DFT-HSE06 gives BiO2Tl (No. 99) a calculated energy band gap of 2.1 eV.

r2SCAN+rVV10 gives Au3Cs3P2 (No. 166) a density of 6.99 g cm⁻³, an energy above the convex hull of competing phases of -64 meV per atom and a cohesive energy per atom of 3.21 eV per atom.

r2SCAN+rVV10 predicts that Rb2LiCuCl6 (P-3m1) has a reaction energy for Cl2 evolution of 0.62 eV per molecule and a first-step weight loss due to Cl2 release of 7.8 %.

DFT-r2SCAN predicts that CeF7Na3 (No. 8) has a density of 3.46 g cm⁻³, an energy above the convex hull of competing phases of 25 meV per atom and a cohesive energy per atom of 4.67 eV per atom.

r2SCAN+rVV10 predicts that H2Mg8O9 (No. 2) has an energy above the convex hull of competing phases of 43 meV per atom.

DD-r2SCANH with spin-orbit coupling predicts that IO3Rb (No. 160) has a DD-r2SCANH minimum direct gap minus fundamental gap of 0.00 eV.

DFT-r2SCAN gives Mg2SiO4 (P-3m1) a V/N of 10 Å^3/atom. When Mg2SiO4 (Pnma) is measured, the volume is 10.37 Å³/atom (diffraction).

DFT-r2SCAN predicts that Cr9MoS16Tl2 (No. 2) has a ΔH_f of -1.0 eV per atom.

DFT-r2SCAN gives CrMnO4Sr (No. 11) a total magnetic moment per atom of 0.0 μ_B/atom.

DFT-r2SCAN gives HgNb4 (No. 166) a total magnetic moment per atom of 0.0 μ_B/atom.

DFT-PBE predicts that AlNO2Sn (No. 9) has a shear modulus G of 91.8 GPa and an elastic modulus of 235 GPa.

DFT-r2SCAN predicts that BaKSb (No. 194) has a ΔH_f of -0.9 eV per atom.